Calculations on Zr3CN2 (#164) with PBEsol yield an average volume per atom of 12.1 A^3/atom. With PET-OMat-S (machine-learned potential), we obtain for CuHfN2 (#141) an average volume per atom of 11.6 A^3/atom. With PBEsol, we obtain for Ba2Ag5BiSe6 (#12) an average volume per atom of 24.9 A^3/atom. With PET-OMat-S (machine-learned potential), we obtain for Pb4HgSTe4 (#166) an average volume per atom of 32.4 A^3/atom. With r2SCAN, we obtain for CdMg2S2Se (#160) (8 GPa) an average volume per atom of 22.0 A^3/atom. Calculations on PtB (#139) with HSE06 yield an average volume per atom of 13.5 A^3/atom. Measurements on PtB (P63/mmc) find a volume of 9.91 Å³/atom (diffraction). Calculations on ordered Zr4Al0.5Ga0.5 (#83) with HSE06 yield an average volume per atom of 21.6 A^3/atom. With r2SCAN, we obtain for Ga7As4Sb3 (R3m) (at 2 GPa) an average volume per atom of 24.6 A^3/atom. Calculations on RbTlO2 (#160) with PET-OMAD-S (machine-learned potential) yield an average volume per atom of 16.7 A^3/atom. With LAK, we obtain for MgSc2In (P4/mmm) an average volume per atom of 23.2 A^3/atom. Calculations on V4CrFe3 (#5) with PBEsol yield an average volume per atom of 11.5 A^3/atom. With vdW-DF2, we obtain for Mg2Zr3In3 (C222) an average volume per atom of 24.1 A^3/atom.